DFT results

As measured, MoB (I41/amd) at ambient pressure has a volume of 10.23 Å³/atom (diffraction). With DFT (PBE), we obtain for beta-molybdenum monoboride (Cmcm) (at a pressure of 10 GPa) an atomic volume of 10.1 Å³/atom.